DFT-r2SCAN run on LaMnO₃ (Im3̄) finished: volume = 11.9 Å³ per atom [expt.: LaMnO3 (Pnma): volume 12.12 Å³/atom (diffraction)]
r²SCAN+rVV10 run on EuCu2F8 (I422) finished: formation energy = -2.50 eV per atom
r²SCAN+U run on CdVF4 (P2/c) finished: formation energy = -2.72 eV per atom
r²SCAN+U run on V₇O₁₅ (P1̄) finished: volume = 14.3 Å³ per atom
DFT-HSE06 run on Ba₃Co₃O₈ (P3̄m1) finished: band gap by HSE06 = 2.27 eV
r²SCAN+D4 run on spinel Y₂CdS₄ (Fd3̄m) finished: net magnetic moment = 0.00 μB per atom
the RPA on formation and cohesion (on PBEsol's orbitals) run on Ni₃In₂ (R3̄m) (remark: from fcc In) finished: formation energy by the RPA = -0.16 eV per atom
DFT-r2SCAN run on Ba₃Ag₃Sb₂As (R32) finished: formation energy = -0.90 eV per atom
DFT-r2SCAN run on BaMgSi (P2₁/m) finished: net magnetic moment = 0.00 μB per atom
DFT-r2SCAN run on PbSO₃ (P2₁/m) finished: volume = 14.7 Å³ per atom [expt.: volume 14.77 Å³/atom (diffraction)]
DFT-r2SCAN run on Mn₅As₂Se₂ (Pccm) finished: formation energy = -0.64 eV per atom
DFT-r2SCAN run on CsAuAs (Cmce) finished: net magnetic moment = 0.00 μB per atom